DFT results

Ga3Ti7Hf3Sb3 (space group P-62m, #189), neutral antisite Hf on the Ga sublattice, 32-atom cell, from the pure elements by DFT (PBEsol) -> E_form 2.48 eV
Ba4Sr2Ca3 (space group C2/m), (001) surface, 9.9 Å film by HSE06 hybrid DFT -> electronic DOS in a window of about ±0.2 eV centered on the Fermi energy 1.129 states/eV per atom
zinc-blende HgS, Mn atom occupying a Hg lattice site, 1 in 16 by AM05 (remark: doubtful: it includes the strain energy of another functional's geometry) -> substitution energy E_sub -0.45 eV
GaLi3Cs2O4 (space group Ibam, #72), neutral Li vacancy defect (site 1 of 2), 40-atom cell, from the pure elements by r²SCAN+D4 -> E_form 4.34 eV
PbTi8O9 (space group R3m, #160), close pair by r²SCAN+SOC -> electronic DOS in a window of about ±0.4 eV centered on the Fermi energy 0.293 states/eV per atom
VTi2B2 (space group P4/mbm, #127), neutral interstitial He, 30-atom cell by OFR2 -> electronic DOS in a window of about ±0.4 eV centered on the Fermi energy 0.789 states/eV per atom
Al5In2P2As5 (space group R3m, #160) by PET-MAD-S 1.6 (machine-learned potential) -> ΔE_f -0.55 eV atom⁻¹
Ti3C2N (space group C2/m), Mo substituting for Ti (site 2 of 2), 1 in 15 by MACE-MPA-0 (machine-learned potential) -> substitution energy E_sub 1.52 eV
Ag3Pt (space group C2/m, #12) by r2SCAN meta-GGA -> electronic DOS in a window of about ±0.2 eV centered on the Fermi energy 0.321 states/eV per atom, mean Fermi speed 8.965 10⁵ m/s
Sc4P3Te (space group P6_3/mmc, #194), N atom occupying a P lattice site (site 1 of 2), 1 in 18 by DFT (PBEsol) -> electronic DOS in a window of about ±0.4 eV centered on the Fermi energy 0.252 states/eV per atom
Sn2Mn2Ba (space group I4/mmm, #139), neutral interstitial He, 25-atom cell, from the pure elements by DFT-LDA (remark: doubtful: it includes the strain energy of another functional's geometry) -> E_form 1.46 eV
alpha-AlLiSi2O6 by HSE06 hybrid DFT -> volume 9.8 Å3/atom; vs experimental value: volume = 9.76 Å³/atom (298 K, diffraction)
Al5GaN2P3As (space group Cm) by PET-OMat-S+D3(BJ) (machine-learned potential) -> volume 16.8 Å3/atom
Ga2BP3 (space group P3m1, #156), neutral P vacancy defect (next to 1 B), 24-atom cell by r2SCAN meta-GGA -> maximum displacement of a host atom from its unrelaxed position 0.328 Å
Y2RhSn (space group P21/m), (100) surface, 5.8 Å film by DFT-LDA -> work function Φ 4.00 eV
cinnabar-type CdTe (space group P3_121, #152), Pb atom occupying a Cd lattice site, 1 in 12 by HSE06 hybrid DFT (remark: doubtful: it includes the strain energy of another functional's geometry) -> substitution energy E_sub 0.62 eV
Hf4InGa (space group P4/mcc), neutral In-on-Ga antisite, 24-atom cell by TASK -> electronic DOS in a window of about ±0.4 eV centered on the Fermi energy 0.788 states/eV per atom
CoSe (space group P-3m1, #164), neutral Se vacancy defect, 36-atom cell, Co-rich by rVV10 -> E_form 2.67 eV
Zn8V (space group I4/mmm, #139) by MACE-MPA-0 (machine-learned potential) -> volume 14.5 Å3/atom
ordered Cd0.8Hg0.2Te (space group I-4m2, #119), (100)-oriented surface, 6.9 Å film by r2SCAN meta-GGA -> ionization potential 5.38 eV
W2VGeSi5 (space group I4mm, #107), (110)-oriented surface, 6.8 Å film by HSE06 hybrid DFT -> calculated E_gap 0.00 eV
TaAgCu2SSe3 (space group Cm, #8) by PET-OMat-S+D3(BJ) (machine-learned potential) -> B_0 35 GPa
Bi2PtSc6 (space group P31m, #157), neutral Pt self-interstitial, 27-atom cell by r2SCAN meta-GGA -> electronic DOS in a window of about ±0.4 eV centered on the Fermi energy 0.895 states/eV per atom
Zn6SeTe5 (space group Cm, #8), Al atom occupying a Zn lattice site (site 3 of 6), 1 in 18 by HSE06 hybrid DFT (remark: doubtful: it includes the strain energy of another functional's geometry) -> substitution energy E_sub 1.49 eV
In2CuTe4 (space group P-42m, #111) by r2SCAN meta-GGA -> volume 33.2 Å3/atom
Al3V2 (space group Cmcm, #63) by DFT-LDA -> electronic DOS in a window of about ±0.4 eV centered on the Fermi energy 0.869 states/eV per atom
CoRh (space group I4_1/amd, #141), (100)-oriented surface, 7.2 Å film by PBEsol+DMFT -> calculated E_gap 0.00 eV
ScCs2Cl5 (space group P4/mmm, #123), Se atom occupying a Cl lattice site (6-fold site), 1 in 20 by DFT (PBEsol) -> substitution energy E_sub 3.15 eV
ZnBeTeS (space group Cm, #8) by r2SCAN meta-GGA -> volume 20.9 Å3/atom
BaC2 (space group C2/c) by HSEsol -> calculated lowest direct bandgap 3.254 eV
BiSr2F2 (space group I4/mmm, #139), (101)-oriented surface, 15.5 Å film by rev-vdW-DF2 (remark: doubtful) -> work function Φ 2.43 eV
NiAg2O2 (space group R-3m, #166), N atom occupying an O lattice site, 25% N by DFT-LDA -> electronic DOS in a window of about ±0.4 eV centered on the Fermi energy 0.368 states/eV per atom, spin polarisation near the Fermi level 13.58 %, total spin magnetic moment of the cell 0.378 μ_B, maximum site-projected spin moment 0.241 μ_B